Relaxed structures from a DFT study of Co on Ta's site in Ta3N5 (Cmcm)

They can include metastable forms and reference structures, such as a clean host or a free molecule. Learned potentials proposed many of the starting structures, and made any amorphous part.

A periodic cell (CoN50Ta29, charge -2), relaxed in r2SCAN with forces of up to 0.13 eV/Å left:
80
Lattice="0 -10.2616 0 0 0 10.2984 -9.6807 -5.1308 0" pbc="T T T"
Ta -3.862 -11.64 0.619
Ta -5.807 -6.508 0.624
Ta -7.763 -11.667 0.68
Ta -1.905 -6.545 0.691
Ta -9.678 -6.43 0.655
N -9.676 -12.225 0.846
N -5.8 -12.24 0.76
N -7.747 -7.097 0.757
N -3.882 -7.111 0.752
N -1.931 -1.957 0.763
N -7.739 -9.779 1.23
N -3.884 -9.788 1.219
N -5.799 -4.657 1.219
N -1.944 -4.649 1.228
N -9.677 -14.869 1.256
Co -9.679 -13.42 2.573
N -7.725 -12.74 2.573
Ta -3.864 -8.261 2.573
Ta -7.756 -8.236 2.57
N -1.966 -7.596 2.568
N -5.814 -7.544 2.572
Ta -5.834 -3.128 2.571
Ta -1.946 -3.108 2.572
N -3.864 -2.419 2.571
N 0 -2.43 2.572
N -9.678 -14.868 3.887
N -7.72 -9.777 3.917
N -3.885 -9.788 3.928
N -5.794 -4.656 3.929
N -1.953 -4.647 3.919
N 0 -7.094 4.29
N -5.8 -12.24 4.383
N -7.748 -7.095 4.382
N -3.883 -7.112 4.39
N -1.932 -1.957 4.38
Ta -7.766 -11.668 4.463
Ta -3.866 -11.639 4.528
Ta -5.811 -6.506 4.525
Ta -1.91 -6.539 4.463
Ta 0 -1.299 4.498
Ta 0 -8.877 5.69
Ta -7.758 -8.909 5.752
Ta -3.869 -8.886 5.764
Ta -5.81 -3.757 5.765
Ta -1.921 -3.779 5.755
N -7.742 -13.409 5.892
N -9.677 -8.286 5.914
N -5.81 -8.3 5.916
N -1.932 -8.278 5.893
N -3.864 -3.168 5.912
N -7.782 -10.752 6.357
N -3.864 -10.743 6.375
N -5.817 -5.612 6.375
N -1.903 -5.621 6.355
N -0.002 -0.458 6.358
N -5.809 -12.958 7.721
N -9.676 -12.939 7.723
Ta -7.754 -12.264 7.722
Ta -3.852 -12.281 7.724
N -7.746 -7.816 7.724
N -3.865 -7.829 7.722
Ta -5.803 -7.151 7.724
Ta -9.669 -7.128 7.725
Ta -1.9 -7.136 7.725
N -1.928 -2.683 7.721
N -7.763 -10.753 9.086
N -3.862 -10.742 9.067
N -9.679 -5.591 9.089
N -5.811 -5.612 9.068
N -1.91 -5.622 9.082
N -5.812 -8.302 9.531
N -3.865 -3.17 9.534
N 0 -3.163 9.529
N -7.742 -13.413 9.55
N -1.934 -8.276 9.552
Ta -7.764 -8.905 9.69
Ta -3.874 -8.885 9.678
Ta -0.001 -8.875 9.747
Ta -5.814 -3.757 9.678
Ta -1.924 -3.784 9.688

A periodic cell (CoN50Ta29, charge -2, atomic moments summing to 1.9 μB), relaxed in r2SCAN with forces of up to 0.12 eV/Å left:
80
Lattice="0 -10.2616 0 0 0 10.2984 -9.6807 -5.1308 0" pbc="T T T"
Ta -3.859 -11.628 0.618
Ta -9.677 -6.46 0.631
Ta -5.812 -6.497 0.621
N -5.79 -12.233 0.738
Ta -7.761 -11.671 0.68
N -3.889 -7.105 0.732
Ta -1.909 -6.544 0.684
N -9.679 -12.253 0.79
N -7.748 -7.097 0.756
N -1.929 -1.961 0.761
N -7.744 -9.779 1.226
N -3.871 -9.778 1.22
N -5.812 -4.645 1.22
N -1.94 -4.648 1.225
N -9.677 -14.897 1.257
N -7.676 -12.635 2.571
Co -0.003 -8.417 2.578
Ta -7.758 -8.242 2.571
Ta -3.871 -8.231 2.571
N -5.817 -7.531 2.571
N -2.013 -7.501 2.571
Ta -5.823 -3.098 2.571
Ta -1.941 -3.113 2.571
N 0 -2.454 2.572
N -3.862 -2.408 2.572
N -9.678 -14.901 3.894
N -7.731 -9.778 3.919
N -3.869 -9.777 3.926
N -5.806 -4.645 3.926
N -1.943 -4.648 3.921
N 0 -7.129 4.344
N -5.792 -12.234 4.405
N -7.749 -7.098 4.384
N -3.891 -7.106 4.41
N -1.931 -1.963 4.383
Ta -7.762 -11.67 4.465
Ta -3.862 -11.628 4.529
Ta -5.815 -6.496 4.527
Ta -1.913 -6.542 4.463
Ta 0 -1.334 4.522
Ta 0 -8.864 5.694
Ta -7.756 -8.915 5.755
Ta -3.875 -8.884 5.764
Ta -5.806 -3.755 5.765
Ta -1.925 -3.787 5.756
N -7.739 -13.414 5.896
N -9.678 -8.293 5.914
N -5.816 -8.301 5.919
N -1.936 -8.282 5.897
N -3.86 -3.17 5.917
N -7.773 -10.752 6.362
N -3.867 -10.742 6.375
N -5.816 -5.61 6.375
N -1.914 -5.622 6.364
N -0.001 -0.465 6.358
N -5.805 -12.955 7.721
N -9.676 -12.948 7.723
Ta -7.749 -12.267 7.722
Ta -3.847 -12.281 7.724
N -7.749 -7.812 7.724
N -3.868 -7.827 7.723
Ta -5.807 -7.151 7.725
Ta -9.669 -7.125 7.725
Ta -1.906 -7.137 7.723
N -1.925 -2.68 7.721
N -7.757 -10.752 9.076
N -3.863 -10.741 9.067
N -9.679 -5.595 9.091
N -5.808 -5.61 9.067
N -1.915 -5.62 9.075
N -7.739 -13.415 9.547
N -5.817 -8.301 9.528
N -1.937 -8.282 9.55
N -3.86 -3.171 9.529
N 0.001 -3.165 9.532
Ta -7.76 -8.914 9.686
Ta -3.878 -8.882 9.678
Ta -0.001 -8.859 9.746
Ta -5.808 -3.755 9.677
Ta -1.927 -3.788 9.688

A periodic cell (CoN50Ta29, charge -2, atomic moments summing to 3.7 μB), relaxed in r2SCAN with forces of up to 0.17 eV/Å left:
80
Lattice="0 -10.2616 0 0 0 10.2984 -9.6807 -5.1308 0" pbc="T T T"
Ta -3.867 -11.632 0.617
Ta -9.678 -6.479 0.617
Ta -5.807 -6.501 0.621
N -5.797 -12.24 0.747
Ta -7.767 -11.659 0.668
N -3.886 -7.112 0.743
N 0 -7.061 0.707
Ta -1.903 -6.532 0.67
N -7.745 -7.096 0.757
N -1.935 -1.96 0.759
N -9.678 -14.905 1.223
N -7.746 -9.776 1.228
N -3.87 -9.782 1.226
N -5.815 -4.649 1.225
N -1.941 -4.645 1.227
N -7.726 -12.641 2.571
Co -0.011 -8.351 2.565
Ta -7.759 -8.236 2.572
Ta -3.864 -8.235 2.572
N -5.813 -7.549 2.572
N -1.967 -7.509 2.572
Ta -5.838 -3.103 2.573
Ta -1.948 -3.107 2.572
N -3.875 -2.424 2.571
N -0.004 -2.426 2.572
N -7.743 -9.774 3.919
N -3.868 -9.781 3.921
N -0.001 -9.776 3.929
N -5.812 -4.649 3.922
N -1.935 -4.644 3.92
N -5.8 -12.24 4.394
N -7.745 -7.097 4.384
N -3.887 -7.113 4.399
N -0.003 -7.063 4.424
N -1.938 -1.962 4.382
Ta -7.774 -11.659 4.481
Ta -3.87 -11.632 4.53
Ta -5.81 -6.5 4.527
Ta -1.906 -6.53 4.479
Ta 0 -1.349 4.531
Ta -9.679 -14.016 5.711
Ta -7.747 -8.914 5.758
Ta -3.87 -8.887 5.76
Ta -5.807 -3.757 5.762
Ta -1.93 -3.784 5.759
N -7.736 -13.418 5.901
N -9.676 -8.3 5.912
N -5.809 -8.3 5.916
N -1.935 -8.288 5.902
N -3.862 -3.168 5.912
N -7.734 -10.747 6.371
N -3.87 -10.745 6.373
N -9.68 -5.603 6.379
N -5.809 -5.614 6.373
N -1.952 -5.616 6.372
N -5.8 -12.967 7.722
N -9.673 -12.932 7.725
Ta -7.736 -12.27 7.723
Ta -3.848 -12.284 7.723
N -7.738 -7.819 7.723
N -3.865 -7.839 7.723
Ta -5.8 -7.154 7.724
Ta -9.665 -7.141 7.724
Ta -1.913 -7.139 7.723
N -1.927 -2.686 7.721
N -7.724 -10.746 9.069
N -3.865 -10.746 9.068
N -9.675 -5.604 9.066
N -5.805 -5.615 9.069
N -1.943 -5.616 9.07
N -7.736 -13.42 9.545
N -9.678 -8.302 9.534
N -5.81 -8.3 9.532
N -1.936 -8.29 9.545
N -3.863 -3.17 9.533
Ta -7.75 -8.912 9.684
Ta -3.873 -8.887 9.681
Ta 0 -8.88 9.729
Ta -5.809 -3.758 9.681
Ta -1.932 -3.785 9.684

A periodic cell (CoN50Ta29, atomic moments summing to 1.8 μB), relaxed in r2SCAN with forces of up to 0.21 eV/Å left:
80
Lattice="0 -10.2616 0 0 0 10.2984 -9.6807 -5.1308 0" pbc="T T T"
Ta -3.866 -11.645 0.623
Ta -9.674 -6.452 0.648
Ta -5.799 -6.504 0.619
Ta -7.755 -11.663 0.677
Ta -1.906 -6.528 0.662
N -5.813 -12.234 0.77
N -7.745 -7.076 0.77
N -3.86 -7.104 0.783
N -1.929 -1.956 0.764
N -9.68 -12.273 0.86
N -7.749 -9.776 1.222
N -3.883 -9.79 1.22
N -5.801 -4.656 1.219
N -1.933 -4.648 1.223
N -0.026 -9.72 1.268
N -7.771 -12.733 2.573
Ta -3.887 -8.279 2.57
Co -0.059 -8.342 2.567
Ta -7.758 -8.247 2.57
N -5.809 -7.585 2.574
N -1.903 -7.609 2.573
Ta -5.84 -3.14 2.572
Ta -1.947 -3.116 2.573
N -3.874 -2.439 2.572
N -0.002 -2.429 2.573
N -9.678 -14.848 3.873
N -7.738 -9.774 3.924
N -3.877 -9.789 3.928
N -5.798 -4.656 3.928
N -1.93 -4.645 3.926
N -0.003 -7.132 4.294
N -5.815 -12.235 4.369
N -7.748 -7.077 4.376
N -3.862 -7.102 4.36
N -1.933 -1.958 4.378
Ta -7.761 -11.661 4.47
Ta -3.872 -11.645 4.524
Ta -9.676 -6.451 4.493
Ta -5.8 -6.506 4.527
Ta -1.911 -6.526 4.489
Ta -9.679 -13.989 5.745
Ta -7.756 -8.909 5.756
Ta -3.873 -8.896 5.764
Ta -5.808 -3.757 5.766
Ta -1.922 -3.764 5.754
N -7.742 -13.402 5.893
N -9.675 -8.27 5.905
N -5.805 -8.295 5.907
N -1.932 -8.272 5.889
N -3.866 -3.162 5.909
N -0.01 -0.456 6.341
N -7.783 -10.751 6.359
N -3.867 -10.743 6.372
N -5.807 -5.612 6.371
N -1.907 -5.616 6.364
N -9.678 -12.962 7.721
N -5.809 -12.954 7.725
Ta -7.74 -12.259 7.724
Ta -3.852 -12.276 7.723
N -7.743 -7.813 7.721
N -3.859 -7.826 7.723
Ta -9.664 -7.124 7.72
Ta -5.801 -7.146 7.723
Ta -1.919 -7.131 7.723
N -1.922 -2.685 7.723
N -7.785 -10.751 9.085
N -3.863 -10.745 9.072
N -9.668 -5.589 9.098
N -5.803 -5.613 9.072
N -1.889 -5.62 9.084
N -9.674 -8.269 9.541
N -5.805 -8.295 9.54
N -3.865 -3.167 9.539
N -7.743 -13.406 9.553
N -1.931 -8.274 9.555
Ta -9.678 -13.991 9.692
Ta -7.758 -8.906 9.683
Ta -3.873 -8.894 9.677
Ta -5.808 -3.757 9.674
Ta -1.922 -3.764 9.688

A periodic cell (CoN50Ta29, atomic moments summing to 3.5 μB), relaxed in r2SCAN with forces of up to 0.13 eV/Å left:
80
Lattice="0 -10.2616 0 0 0 10.2984 -9.6807 -5.1308 0" pbc="T T T"
Ta -3.863 -11.629 0.618
Ta -9.675 -6.509 0.602
Ta -5.806 -6.496 0.618
N -5.794 -12.23 0.745
Ta -7.742 -11.665 0.687
Ta -1.925 -6.531 0.677
N -0.001 -7.151 0.843
N -7.749 -7.08 0.767
N -3.88 -7.104 0.751
N -1.928 -1.96 0.761
N -7.743 -9.773 1.22
N -3.88 -9.78 1.221
N -5.8 -4.647 1.218
N -1.937 -4.646 1.222
N -0.024 -9.751 1.288
N -7.686 -12.652 2.569
Co -0.051 -8.451 2.553
Ta -3.892 -8.258 2.572
Ta -7.753 -8.246 2.572
N -5.82 -7.549 2.574
N -1.99 -7.539 2.57
Ta -5.809 -3.123 2.573
Ta -1.943 -3.115 2.574
N -3.864 -2.416 2.572
N -0.001 -2.428 2.575
N -7.75 -9.774 3.924
N -3.872 -9.783 3.93
N -0.001 -9.757 3.866
N -5.8 -4.648 3.929
N -1.917 -4.646 3.924
N -0.002 -7.161 4.292
N -5.8 -12.234 4.397
N -7.748 -7.084 4.383
N -3.876 -7.101 4.392
N -1.931 -1.964 4.386
Ta -7.753 -11.667 4.459
Ta -3.867 -11.633 4.529
Ta -9.676 -6.503 4.526
Ta -5.806 -6.496 4.53
Ta -1.921 -6.534 4.47
Ta -9.678 -13.976 5.731
Ta -7.752 -8.92 5.763
Ta -3.877 -8.888 5.768
Ta -5.803 -3.754 5.767
Ta -1.927 -3.779 5.758
N -7.746 -13.403 5.889
N -9.675 -8.278 5.91
N -5.811 -8.3 5.916
N -1.927 -8.276 5.891
N -3.861 -3.172 5.919
N -0.001 -0.454 6.339
N -7.78 -10.755 6.365
N -3.864 -10.741 6.373
N -5.818 -5.609 6.374
N -1.906 -5.622 6.366
N -9.677 -12.983 7.733
N -5.811 -12.95 7.724
Ta -7.735 -12.257 7.723
Ta -3.847 -12.276 7.721
N -7.751 -7.81 7.723
N -3.861 -7.821 7.724
Ta -9.666 -7.11 7.717
Ta -5.809 -7.143 7.722
Ta -1.925 -7.128 7.722
N -1.916 -2.677 7.724
N -7.788 -10.749 9.077
N -3.856 -10.743 9.069
N -9.67 -5.58 9.104
N -5.816 -5.609 9.069
N -1.888 -5.619 9.079
N -9.676 -8.263 9.548
N -5.813 -8.297 9.533
N -3.862 -3.172 9.529
N -7.744 -13.403 9.562
N -1.934 -8.276 9.56
Ta -7.751 -8.915 9.678
Ta -3.879 -8.889 9.677
Ta -0.001 -8.83 9.696
Ta -5.805 -3.755 9.674
Ta -1.932 -3.775 9.682

A periodic cell (CoN50Ta29, charge +2), relaxed in r2SCAN with forces of up to 0.25 eV/Å left:
80
Lattice="0 -10.2616 0 0 0 10.2984 -9.6807 -5.1308 0" pbc="T T T"
Ta -3.879 -11.641 0.641
Ta -9.676 -6.755 0.574
Ta -5.792 -6.51 0.638
Ta -7.745 -11.673 0.683
N -0.001 -7.222 0.701
N -3.873 -7.127 0.747
Ta -1.928 -6.541 0.687
N -5.808 -12.252 0.751
N -7.723 -7.118 0.786
N -1.953 -1.982 0.784
N -7.769 -9.796 1.225
N -3.861 -9.787 1.249
N -5.827 -4.655 1.247
N -1.911 -4.661 1.225
N -0.015 -9.889 1.366
N -0.016 -9.436 2.49
N -7.739 -12.549 2.595
Ta -7.715 -8.273 2.579
Ta -3.859 -8.239 2.59
Co -0.009 -7.676 2.627
N -5.78 -7.589 2.581
N -1.951 -7.391 2.597
Ta -5.843 -3.104 2.592
Ta -1.981 -3.143 2.584
N -3.9 -2.462 2.582
N -0.001 -2.47 2.567
N -7.749 -9.799 3.946
N -3.864 -9.778 3.931
N -5.818 -4.646 3.936
N -1.923 -4.666 3.95
N -5.809 -12.246 4.423
N -7.72 -7.083 4.351
N -3.874 -7.123 4.425
N -1.957 -1.951 4.357
Ta -7.741 -11.681 4.517
Ta -3.876 -11.629 4.534
N -0.002 -7.284 4.532
Ta -1.936 -6.551 4.508
Ta -5.796 -6.498 4.539
Ta -9.676 -6.78 4.621
Ta -7.694 -8.946 5.781
Ta -3.888 -8.901 5.773
N -9.675 -8.269 5.845
Ta -5.795 -3.769 5.777
Ta -1.989 -3.81 5.785
N -5.821 -8.305 5.932
N -3.857 -3.177 5.927
N -7.71 -13.436 5.966
Ta -0.004 -8.717 6.025
N -1.969 -8.303 5.967
N -9.679 -5.543 6.162
N -7.731 -10.752 6.404
N -3.87 -10.754 6.376
N -5.799 -5.622 6.379
N -1.962 -5.618 6.405
N -5.753 -12.932 7.744
Ta -3.814 -12.25 7.74
N -7.795 -7.792 7.72
N -3.916 -7.814 7.744
Ta -5.838 -7.127 7.74
N -1.875 -2.657 7.715
Ta -7.612 -12.252 7.76
N 0 -7.804 7.778
Ta -2.049 -7.118 7.756
Ta -9.665 -7.012 7.756
N -7.704 -10.758 9.087
N -3.858 -10.754 9.095
N -5.807 -5.623 9.094
N -1.978 -5.627 9.087
N -9.671 -5.604 9.159
N -7.727 -13.451 9.532
N -9.679 -8.29 9.534
N -5.823 -8.312 9.536
N -1.949 -8.317 9.535
N -3.855 -3.182 9.537
Ta -0.003 -8.787 9.631
Ta -7.717 -8.937 9.681
Ta -3.89 -8.903 9.709
Ta -5.793 -3.774 9.709
Ta -1.971 -3.807 9.684

A periodic cell (CoN50Ta29, charge +4), relaxed in r2SCAN with forces of up to 0.53 eV/Å left:
80
Lattice="0 -10.2616 0 0 0 10.2984 -9.6807 -5.1308 0" pbc="T T T"
Ta -9.675 -6.776 0.543
Ta -3.876 -11.628 0.635
Ta -5.795 -6.498 0.629
N -5.812 -12.231 0.747
Ta -7.714 -11.67 0.661
N -0.002 -7.31 0.749
N -3.867 -7.11 0.744
Ta -1.958 -6.539 0.667
N -7.723 -7.084 0.796
N -1.956 -1.964 0.788
N -7.742 -9.793 1.212
N -3.878 -9.78 1.225
N -1.954 -4.665 1.217
N -5.815 -4.646 1.222
N -0.01 -9.78 1.972
N -7.755 -12.66 2.571
Ta -7.709 -8.268 2.573
Ta -3.871 -8.261 2.571
Co -0.01 -7.897 2.576
N -5.784 -7.578 2.571
N -1.927 -7.505 2.571
Ta -5.832 -3.132 2.575
Ta -1.989 -3.144 2.575
N -3.896 -2.45 2.574
N -0.002 -2.458 2.575
N -9.669 -14.859 3.136
N -7.729 -9.794 3.934
N -3.857 -9.774 3.924
N -1.917 -4.662 3.94
N -5.816 -4.645 3.928
N -7.723 -7.083 4.35
N -5.814 -12.231 4.397
N -0.003 -7.31 4.386
N -3.869 -7.107 4.391
N -1.956 -1.955 4.357
Ta -7.718 -11.67 4.482
Ta -3.876 -11.626 4.513
Ta -5.798 -6.497 4.523
Ta -1.959 -6.542 4.487
Ta -9.677 -6.777 4.61
Ta -7.702 -8.932 5.766
Ta -3.89 -8.904 5.763
Ta -5.791 -3.767 5.764
Ta -1.984 -3.797 5.767
N -7.721 -13.43 5.934
N -5.823 -8.302 5.921
N -1.956 -8.289 5.931
N -9.677 -8.248 5.858
N -3.854 -3.168 5.917
Ta -9.678 -13.855 5.974
N -0.002 -0.402 6.198
N -7.78 -10.754 6.365
N -3.866 -10.746 6.366
N -5.808 -5.613 6.366
N -1.964 -5.618 6.374
N -5.751 -12.908 7.721
Ta -7.593 -12.223 7.727
Ta -3.807 -12.236 7.726
N -7.82 -7.775 7.722
N -3.921 -7.79 7.725
N -0.001 -7.788 7.724
Ta -5.85 -7.111 7.723
Ta -2.071 -7.087 7.722
Ta -9.667 -6.966 7.727
N -1.851 -2.647 7.725
N -7.759 -10.752 9.076
N -3.847 -10.75 9.082
N -5.812 -5.617 9.077
N -1.888 -5.623 9.081
N -9.679 -5.539 9.249
N -7.721 -13.429 9.51
Ta -0.007 -8.724 9.475
N -5.824 -8.3 9.527
N -1.959 -8.304 9.513
N -3.857 -3.182 9.523
N -9.676 -8.249 9.586
Ta -7.703 -8.932 9.678
Ta -3.89 -8.903 9.684
Ta -5.795 -3.775 9.682
Ta -1.985 -3.797 9.68

A periodic cell (CoN50Ta29, charge -4, atomic moments summing to 2 μB), relaxed in r2SCAN with forces of up to 0.26 eV/Å left:
80
Lattice="0 -10.2616 0 0 0 10.2984 -9.6807 -5.1308 0" pbc="T T T"
N -9.679 -12.131 0.635
Ta -3.859 -11.627 0.613
Ta -9.676 -6.453 0.627
Ta -5.809 -6.498 0.618
N -5.781 -12.245 0.731
Ta -7.781 -11.668 0.678
N -3.899 -7.119 0.721
Ta -1.888 -6.542 0.685
N -7.743 -7.099 0.754
N -1.933 -1.959 0.759
N -9.675 -14.906 1.223
N -7.737 -9.775 1.226
N -3.871 -9.779 1.225
N -5.81 -4.646 1.223
N -1.947 -4.644 1.225
Co -9.663 -13.494 2.649
Ta -5.826 -13.342 2.568
N -7.676 -12.593 2.569
Ta -7.767 -8.234 2.571
Ta -3.869 -8.215 2.571
N -5.815 -7.524 2.571
N -2.015 -7.458 2.569
Ta -1.939 -3.105 2.57
N 0 -2.459 2.57
N -3.861 -2.406 2.57
N -9.674 -14.956 3.917
N -7.735 -9.774 3.916
N -3.876 -9.781 3.917
N -5.813 -4.648 3.918
N -1.953 -4.643 3.918
N -5.781 -12.248 4.409
N -7.742 -7.108 4.391
N -3.901 -7.122 4.419
N -1.937 -1.969 4.389
Ta -7.78 -11.668 4.46
Ta -3.863 -11.63 4.532
N 0 -6.987 4.508
Ta -5.813 -6.499 4.525
Ta -1.895 -6.538 4.455
Ta -9.679 -6.479 4.562
Ta 0 -8.899 5.639
Ta -7.748 -8.929 5.758
Ta -3.872 -8.885 5.758
Ta -5.809 -3.757 5.755
Ta -1.933 -3.8 5.76
N -7.738 -13.428 5.886
N -9.678 -8.339 5.923
N -5.814 -8.302 5.921
N -1.937 -8.301 5.889
N -3.863 -3.171 5.918
N -7.692 -10.751 6.377
N -3.868 -10.746 6.376
N -9.677 -5.607 6.408
N -5.807 -5.614 6.376
N -1.986 -5.621 6.376
N -5.804 -12.979 7.719
N -9.676 -12.9 7.72
Ta -7.754 -12.275 7.717
Ta -3.851 -12.289 7.723
N -3.872 -7.854 7.721
N -7.741 -7.822 7.724
Ta -5.803 -7.157 7.722
Ta -9.668 -7.138 7.727
Ta -1.896 -7.145 7.718
N -1.934 -2.689 7.722
N -7.699 -10.748 9.061
N -3.87 -10.744 9.064
N -5.809 -5.612 9.065
N -1.975 -5.617 9.059
N 0 -0.479 9.064
N -7.736 -13.424 9.547
N -5.816 -8.3 9.525
N -1.942 -8.293 9.546
N -3.862 -3.169 9.527
N 0 -3.196 9.53
Ta -7.757 -8.924 9.681
Ta -3.878 -8.88 9.68
Ta -5.813 -3.752 9.682
Ta -1.933 -3.798 9.68
Ta -0.003 -8.891 9.773

A periodic cell (CoN50Ta29, charge -3, atomic moments summing to 2.9 μB), relaxed in r2SCAN with forces of up to 0.14 eV/Å left:
80
Lattice="0 -10.2616 0 0 0 10.2984 -9.6807 -5.1308 0" pbc="T T T"
Ta -3.863 -11.63 0.616
Ta -9.676 -6.473 0.615
Ta -5.807 -6.499 0.621
N -9.678 -12.159 0.652
N -5.787 -12.244 0.738
Ta -7.779 -11.667 0.675
N -3.891 -7.115 0.73
Ta -1.89 -6.539 0.676
N -7.742 -7.1 0.754
N -1.934 -1.964 0.759
N -9.678 -14.923 1.196
N -7.742 -9.776 1.227
N -3.871 -9.779 1.226
N -5.812 -4.647 1.225
N -1.945 -4.645 1.226
Ta -5.83 -13.347 2.571
N -7.696 -12.613 2.572
Co -0.001 -8.36 2.577
Ta -7.761 -8.239 2.572
Ta -3.863 -8.219 2.571
N -5.812 -7.536 2.571
N -1.992 -7.481 2.572
Ta -1.939 -3.11 2.571
N 0.001 -2.451 2.573
N -3.866 -2.413 2.571
N -7.734 -9.774 3.92
N -3.87 -9.778 3.919
N 0 -9.795 3.95
N -5.809 -4.646 3.92
N -1.945 -4.644 3.922
N -5.788 -12.244 4.403
N -7.743 -7.099 4.386
N -3.894 -7.116 4.411
N -1.935 -1.964 4.384
Ta -7.781 -11.667 4.472
Ta -3.865 -11.629 4.531
N 0 -7.028 4.487
Ta -9.679 -6.474 4.539
Ta -5.81 -6.497 4.527
Ta -1.893 -6.537 4.469
Ta -0.001 -8.892 5.694
Ta -7.75 -8.92 5.759
Ta -3.874 -8.883 5.76
Ta -5.808 -3.754 5.76
Ta -1.932 -3.792 5.761
N -7.735 -13.424 5.899
N -9.679 -8.319 5.917
N -5.813 -8.298 5.919
N -1.94 -8.293 5.902
N -3.862 -3.166 5.915
N -7.712 -10.745 6.375
N -3.871 -10.744 6.374
N -5.808 -5.612 6.374
N -1.97 -5.615 6.376
N -0.001 -0.481 6.393
N -5.801 -12.971 7.721
N -9.676 -12.908 7.722
Ta -7.747 -12.269 7.723
Ta -3.852 -12.284 7.724
N -7.741 -7.817 7.723
N -3.872 -7.843 7.723
Ta -5.804 -7.155 7.724
Ta -9.669 -7.147 7.725
Ta -1.905 -7.139 7.722
N -1.934 -2.687 7.721
N -7.704 -10.746 9.066
N -3.868 -10.744 9.068
N -5.804 -5.613 9.068
N -1.965 -5.616 9.066
N 0.001 -0.482 9.056
N -7.735 -13.425 9.543
N -5.815 -8.299 9.528
N -1.941 -8.294 9.543
N -3.863 -3.168 9.53
N 0 -3.192 9.527
Ta -7.754 -8.92 9.684
Ta -3.877 -8.882 9.681
Ta -0.003 -8.888 9.745
Ta -5.811 -3.755 9.682
Ta -1.934 -3.793 9.683

A periodic cell (CoN50Ta29, charge -1, atomic moments summing to 1 μB), relaxed in r2SCAN with forces of up to 0.13 eV/Å left:
80
Lattice="0 -10.2616 0 0 0 10.2984 -9.6807 -5.1308 0" pbc="T T T"
Ta -3.864 -11.644 0.618
Ta -5.804 -6.511 0.618
Ta -9.677 -6.439 0.649
Ta -7.756 -11.665 0.664
Ta -1.909 -6.537 0.667
N -9.677 -12.267 0.84
N -5.811 -12.237 0.765
N -7.745 -7.09 0.759
N -3.866 -7.106 0.768
N -1.932 -1.957 0.761
N -7.748 -9.781 1.222
N -3.877 -9.79 1.216
N -5.806 -4.659 1.215
N -1.933 -4.65 1.221
N -9.678 -14.864 1.257
N -7.763 -12.733 2.564
Ta -3.86 -8.268 2.567
Co -0.012 -8.323 2.562
Ta -7.754 -8.244 2.566
N -5.804 -7.576 2.567
N -1.911 -7.599 2.565
Ta -5.84 -3.136 2.567
Ta -1.945 -3.114 2.57
N -3.873 -2.437 2.567
N 0 -2.435 2.569
N -9.678 -14.863 3.88
N -7.729 -9.779 3.915
N -3.873 -9.79 3.922
N -5.799 -4.658 3.922
N -1.939 -4.649 3.917
N -9.678 -12.26 4.288
N -5.811 -12.238 4.367
N -7.746 -7.09 4.373
N -3.867 -7.106 4.365
N -1.932 -1.957 4.373
Ta -7.761 -11.663 4.474
Ta -3.869 -11.643 4.52
Ta -5.806 -6.511 4.52
Ta -1.911 -6.534 4.472
Ta -9.679 -6.44 4.489
Ta -9.679 -14.007 5.714
Ta -7.755 -8.906 5.746
Ta -3.867 -8.894 5.761
Ta -5.808 -3.762 5.761
Ta -1.92 -3.776 5.75
N -7.742 -13.41 5.891
N -9.676 -8.281 5.905
N -5.805 -8.298 5.904
N -1.93 -8.277 5.89
N -3.865 -3.168 5.904
N 0 -0.465 6.344
N -7.789 -10.753 6.351
N -3.87 -10.746 6.368
N -5.81 -5.616 6.367
N -1.895 -5.621 6.353
N -9.675 -12.959 7.719
N -5.808 -12.959 7.718
Ta -7.745 -12.265 7.718
Ta -3.851 -12.281 7.719
N -7.742 -7.817 7.718
N -3.862 -7.83 7.718
Ta -5.8 -7.152 7.72
Ta -9.667 -7.132 7.72
Ta -1.908 -7.136 7.718
N -1.927 -2.684 7.716
N -7.774 -10.753 9.077
N -3.863 -10.746 9.066
N -9.677 -5.596 9.092
N -5.803 -5.616 9.066
N -1.897 -5.622 9.077
N -7.741 -13.411 9.543
N -9.678 -8.287 9.53
N -5.808 -8.299 9.534
N -1.933 -8.278 9.547
N -3.865 -3.17 9.534
Ta -7.761 -8.907 9.685
Ta -3.871 -8.892 9.673
Ta -0.001 -8.869 9.711
Ta -5.81 -3.761 9.671
Ta -1.921 -3.779 9.687
